First-principles data

Sc2InN3 in P4/nmm
functional: GW (G₀W₀@r2SCAN)
computed smallest direct gap: 1.331 eV

FrKCl2(11-20) slab in R-3m, 11.7 Å film
functional: HSE
computed smallest direct gap: 5.129 eV

Zr3N4 in R-3m
functional: HSE
computed smallest direct gap: 2.125 eV
expt.: Zr3N4 (cubic Th3P4 type, I-43d): band gap = 1.6 eV (direct; spectroscopy combined with theory, soft X-ray spectroscopy)

Rh2O3(II)-type Ga2O3
functional: r²SCAN
computed smallest direct gap: 3.415 eV
expt.: Ga2O3 (β, C2/m): smallest direct gap = 4.9 eV (ARPES)

Pb3Sn3SeTe5(110) slab in P2/m, 7.7 Å film
functional: HISS
computed smallest direct gap: 1.152 eV

Ca2Pb(100) slab in Pnma, 14.7 Å film
functional: GGA-PBEsol
computed smallest direct gap: 0.475 eV
expt.: bulk Ca2Pb (Pnma): band gap = 0.46 eV (temperature dependence of resistivity)

LaNbO4 in P2/c
functional: GGA-PBEsol
computed smallest direct gap: 3.578 eV
expt.: LaNbO4 (C2/c): optical gap = 4.35 eV (from a fit that allows for excitons, at an unstated temperature, by diffuse reflectance, on a powder)

Ba2AuN(11-20) slab in R-3m, 10.0 Å film
functional: HSE
computed smallest direct gap: 1.005 eV

MgIn2Po4(101) slab in I-42m, 5.7 Å film
functional: HSE
computed smallest direct gap: 1.942 eV

Rb2O, thin (10-10)-oriented layer, about 14 Å thick, with Cs for the outermost Rb
functional: HSE
computed smallest direct gap: 1.142 eV

BaZrP2(11-20) slab in R-3m, 7.8 Å film
functional: r²SCAN
computed smallest direct gap: 0.593 eV

LaYO4(010) slab in Cm, 7.9 Å film
functional: GGA-PBEsol
computed smallest direct gap: 2.840 eV

HfNiGe(010) slab in Pnma, 3.8 Å film
functional: HSE
remark: doubtful
computed smallest direct gap: 0.546 eV

ScSbO4(001) slab in P21/c, 5.3 Å film
functional: HSE
computed smallest direct gap: 3.972 eV

BaAg2SiSe2Te2(110) slab in Fmm2, 14.5 Å film
functional: HISS
computed smallest direct gap: 2.181 eV

wurtzite-derived Mg2SbN3
functional: HSE12
computed smallest direct gap: 3.157 eV

Ca2LaTaO6 in C2/m
functional: HISS
computed smallest direct gap: 5.960 eV

Li3TaO4(010) slab in C2/m, 4.6 Å film
functional: HSE
computed smallest direct gap: 2.567 eV
expt.: bulk Li3TaO4 (alloy, Fm-3m): smallest direct gap = 4.95 eV (diffuse reflectance)

Hf2CuIn in I4/mmm, (100) surface, 4.4 Å film
functional: HSE
computed smallest direct gap: 0.331 eV

ZnAlPS(11-20) slab in R3m, 5.7 Å film
functional: HSE
computed smallest direct gap: 1.945 eV

Bi2Te2Se in P21/m
functional: HSE12s
computed smallest direct gap: 0.878 eV
expt.: Bi2Te2Se (R-3m): band gap = 0.3 eV

Sr2TiO3F2(100) slab in P4/nmm, 9.4 Å film
functional: HSE
computed smallest direct gap: 4.750 eV

Ag2HgGeSSe3(010) slab in Cm, 12.4 Å film
functional: HSE
computed smallest direct gap: 1.534 eV

BaMgSi(010) slab in Pnma, 7.1 Å film
functional: HISS+SOC
computed smallest direct gap: 0.197 eV